First-principles data

When Pb2SnNbO6 (P4/mmm) (at 15 GPa) is calculated with LDA, the D(E) averaged from about 0.2 eV below to about 0.2 eV above E_F is 0.384 states/eV per atom.
When BAl4As3Sb2 (R3m, #160) is calculated with PET-OMat-S (machine-learned potential), the bulk modulus B_0 is 60 GPa.
We ran LDA on Cd5S3Se2 (R3m) and found that its direction-averaged hole mass m_h (harmonic mean) is 0.238 mₑ.
When a nanosheet of ordered In0.5Ga0.5Se is calculated with HSE06@PBE, the IP is 6.2 eV.
As measured, ZnGeN2 (Pna21) has a volume of 11.40 Å³/atom (diffraction). We ran PBE+D3(BJ) on ZnGeN2 (zinc germanium dinitride) (P-6m2, #187) and found that its V/N is 13 A^3/atom.
We ran PBE+D3(BJ) on ordered W0.25Mo0.75S1.75Se0.25 (P3m1, #156) (+2% biaxial strain in the (0001) plane, other dimensions held) and found that its mean nearest-neighbor separation is 2.427 Å, its distance from molybdenum to the closest atom in its first coordination shell is 2.409 Å and its longest Mo bond length in the first coordination shell is 2.526 Å.
When orthorhombic LISe is calculated with r2SCAN+rVV10, the V/N is 26 A^3/atom.
When InGa2N3 (Cm) (-3% biaxial strain in the (001) plane) is calculated with PBEsol, the length of lattice vector a is 11.82 Å, the b is 3.191 Å, the cell length c is 8.050 Å, the volumetric mass density is 6.711 g/cm^3, the mean nearest-neighbor separation is 1.950 Å and the distance from indium to the closest atom in its first coordination shell is 2.064 Å.
We ran optB88-vdW on cubic SrSnO3 (Pm-3m) and found that its electron effective mass is 0.16 mₑ.
We ran PET-OMat-S (machine-learned potential) on Ta3S4 (C2/m, #12) and found that its formation enthalpy is -0.9 eV atom⁻¹.
When Fe6PbO8 (I4/mmm, #139) is calculated with PBE+U, the formation enthalpy is -1.4 eV atom⁻¹.
We ran PBE+U on Sr2InNiO5 (Ima2, #46) and found that its formation enthalpy is -2.2 eV atom⁻¹.
In experiments on SiC (24-layer polytype, R3m) at ambient pressure, the volume is 10.37 Å³/atom (diffraction). When 24R-carborundum (R3m, #160) (at 3 GPa) is calculated with LDA, the V/N is 10 A^3/atom.
We ran PET-OMat-S (machine-learned potential) on ordered ScSbS1.5Te1.5 (Cm, #8) and found that its VRH shear modulus G is 8.09 GPa, its VRH Young's modulus is 21.33 GPa, its Poisson's ratio (Voigt–Reuss–Hill average) is 0.318, its longitudinal wave speed c_L in a polycrystal is 2.584 km/s, its isotropic aggregate V_S is 1.335 km/s and its elastic Debye temperature θ_D is 143.7 K.
We ran LDA on a sheet of PbHgSe2 and found that its direction-averaged hole mass m_h (harmonic mean) is 0.090 mₑ.
When Ru2PtNiGe4 (Pm, #6) (-2% uniaxial strain along [100]) is calculated with MACE-MPA-0 (machine-learned potential), the V/N is 15 A^3/atom.
When LaNbO4 (C2/c) is measured, the volume is 13.95 Å³/atom (diffraction). When scheelite lanthanum orthoniobate is calculated with PET-OMAD-S (machine-learned potential), the V/N is 14 A^3/atom.
We ran PBEsol on CaPbHf2O6 (Amm2, #38) (at 2.5 GPa) and found that its V/N is 13 A^3/atom.
We ran r2SCAN on Ag3BO3 (silver(I) orthoborate) (R32, #155) (+2.4% uniaxial strain along [0001], other dimensions held) and found that its mean nearest-neighbor separation is 1.721 Å, its distance from boron to the closest atom in its first coordination shell is 1.377 Å and its longest B bond length in the first coordination shell is 1.377 Å.
We ran MS2 on HfGeN2 (C2/m, #12) and found that its D(E) averaged from about 0.2 eV below to about 0.2 eV above E_F is 0.111 states/eV per atom.
We ran PBEsol on InAuO (P4/mmm, #123) and found that its volumetric mass density is 10.62 g/cm^3, its mean nearest-neighbor separation is 2.322 Å, its length of lattice vector a is 3.336 Å, its cell length c is 4.606 Å and its ⟨d⟩ from the Au site to its 4 NNs is 2.359 Å.
We ran GFN1-xTB (tight binding) on SnSi5C6 (P3m1) (at 5 GPa) and found that its calculated direct gap E_g,dir is 2.535 eV.
When TaRuPtCo (Pmmm, #47) (at 7.5 GPa) is calculated with WC, the D(E) averaged from about 0.2 eV below to about 0.2 eV above E_F is 0.670 states/eV per atom and the average band velocity magnitude at E_F is 3.817 10⁵ m/s.
When LaBiO3 (R3c) (+2% uniaxial strain along [0001], other dimensions held) is calculated with PBEsol, the energy difference ΔE with respect to the unstrained lattice is 0.992 meV/atom and the applied uniaxial stress (σ > 0 for tension) is 1.281 GPa.
We ran MACE-MPA-0 (machine-learned potential) on MgCdZnO3 (Imm2, #44) and found that its bulk modulus B_0 is 105 GPa.
We ran WC on cubic barium dichloride (+1.5% uniaxial strain along [001]) and found that its calculated direct gap E_g,dir is 5.588 eV.
We ran PBE on ordered Sn0.125Si0.375Ge0.5 (Amm2, #38) (-1% biaxial strain in the (010) plane) and found that its V/N is 23 A^3/atom.
We ran PBEsol on ordered Mg0.5Zn0.5O (P3m1, #156) (+1% uniaxial strain along [0001]) and found that its V/N is 12 A^3/atom.
When CaZn3O4 (Pm, #6) is calculated with rigid-ion Morse (force field), the bulk modulus B_0 is 119 GPa.
We ran LDA on InGaSe3 (R32, #155) and found that its V/N is 23 A^3/atom.
We ran PBE on Ga2PI (P3m1, #156) (remark: doubtful) and found that its D(E) averaged from about 0.4 eV below to about 0.4 eV above E_F is 0.031 states/eV per atom.
We ran PBE+D3 on antifluorite K2Se (Fm-3m) and found that its average electronic part of the relative permittivity is 3.304, its long-wavelength refractive index n_∞ averaged over polarisation directions is 1.818 and its signed birefringence (n_ε − n_ω) is 0.000.